Computed values

r2SCAN meta-GGA run on CuTaSi₂ (space group P4/nmm), on the lattice of HfCuSi2 (remark: without LO-TO splitting) finished: highest zone-center phonon frequency = 335 cm⁻¹
HSE06 hybrid DFT run on ZnRu₃ (space group P4/mmm) finished: formation energy = 0.13 eV per atom
r2SCAN+SOC run on Rb₂TeO₃ (space group P321), +1.5% biaxial strain in the (0001) plane finished: volume = 23.5 Å³ per atom [experiment: unstrained Rb2TeO3 (C2/m): volume 22.73 Å³/atom (diffraction)]
r2SCAN meta-GGA run on AgInTe2 (space group I-42m), -0.5% biaxial strain in the (110) plane (remark: without LO-TO splitting) finished: highest zone-center phonon frequency = 209 cm⁻¹ [experiment: unstrained AgInTe2 (I-42d): highest zone-centre phonon 168 cm⁻¹ (far-infrared reflectivity)]
r2SCAN meta-GGA run on LiYS₂ (space group P2/m) finished: formation energy = -2.12 eV per atom
r2SCAN meta-GGA run on InY₅N₆ (space group P2/m), +1.6% biaxial strain in the (010) plane finished: lowest optical phonon at the zone centre (negative if imaginary) = 70.59 cm⁻¹
PET-OMAD-S (machine-learned potential) run on Ge8SnSi (space group Cm) finished: longitudinal speed of sound in a polycrystal = 4.604 km/s, transverse speed of sound in a polycrystal = 2.621 km/s, elastic Debye temperature = 302.8 K
DFT (PBEsol) run on ScBa₂AsO₆ (space group Fm3̄m) (remark: doubtful) finished: hole mass (harmonic mean over directions) = 1.236 m_e